- PdNi in R-3m, (10-10) surface, 5.4 Å film: PBEsol total magnetic moment per atom 0.58 Bohr magnetons per atom
- PtNi2 in Immm: vdW-DF-C09 total magnetic moment per atom 0.55 Bohr magnetons per atom
- 1T-VTe2 in P-3m1, sheet, 3 layers: optB86b-vdW total magnetic moment per atom 0.17 Bohr magnetons per atom
- MnPtSb in F-43m: PBEsol total magnetic moment per atom 1.34 Bohr magnetons per atom; vs measured: saturation moment per atom 1.38 μB (C1b)
- Fe2VN3 (11-20) in P3m1, d_slab = 6.0 Å: PBE total magnetic moment per atom 0.13 Bohr magnetons per atom
- BaFe2Se3 (0 0 1) in Pnma, d_slab = 4.5 Å: PBE (remark: not the ground state) total magnetic moment per atom 1.32 Bohr magnetons per atom
- MnBi2Te4 in R-3m: AM05 (remark: not the ground state) total magnetic moment per atom 0.71 Bohr magnetons per atom
- MnBi2S2Te2 in R3m, 2D sheet, 1 ML: LDA total magnetic moment per atom 0.71 Bohr magnetons per atom
- rutile VO2 (1 0 0), d_slab = 4.6 Å: PBEsol total magnetic moment per atom 0.33 Bohr magnetons per atom
- CoFe in Cmmm: LDA total magnetic moment per atom 2.20 Bohr magnetons per atom; vs measured: CoFe (Pm-3m): saturation moment per atom 2.4 μB (nearly complete atomic order)
- KMnS2 in C2/c: revPBE total magnetic moment per atom 0.50 Bohr magnetons per atom
- beta-Co (1 1 1), d_slab = 4.0 Å: LDA total magnetic moment per atom 1.63 Bohr magnetons per atom
- CrHf2CN2 in P3m1: PBEsol total magnetic moment per atom 0.33 Bohr magnetons per atom
- ferrite (Fe): PBE total magnetic moment per atom 2.20 Bohr magnetons per atom; vs measured: saturation moment per atom 2.2 μB (bulk)
- Ca2Mn3O8 in C2/m: r²SCAN total magnetic moment per atom 0.69 Bohr magnetons per atom
- GdLuO3 in Pnma: PBE total magnetic moment per atom 1.40 Bohr magnetons per atom
- hcp Ni (10-10) in P63/mmc, d_slab = 17.2 Å: PBE total magnetic moment per atom 0.65 Bohr magnetons per atom
- FeCoNi in P3m1: PBE total magnetic moment per atom 1.58 Bohr magnetons per atom; vs measured: Fe0.3333Co0.3333Ni0.3333 (alloy, Fm-3m): saturation moment per atom 1.7 μB (5 K, SQUID magnetometry)
- CrPCl in P3m1: rev-vdW-DF2 total magnetic moment per atom 0.67 Bohr magnetons per atom
- FePd in R-3m: PBE total magnetic moment per atom 1.63 Bohr magnetons per atom; vs measured: FePd (alloy, Fm-3m): saturation moment per atom 1.685 μB (magnetic induction)
- VRuNb2O8 in Immm: optB88-vdW (remark: doubtful) total magnetic moment per atom 0.05 Bohr magnetons per atom
- RuNiAl2, (110) slab, about 10 Å thick, with cobalt in place of the outermost aluminum: r²SCAN total magnetic moment per atom 0.62 Bohr magnetons per atom
- CdCl2-type CoCl2 in R-3m, sheet, 1 layer: PBE+U total magnetic moment per atom 1.00 Bohr magnetons per atom
- Fe3Ni (0 1 0) in Cmmm, d_slab = 3.9 Å: WC total magnetic moment per atom 2.25 Bohr magnetons per atom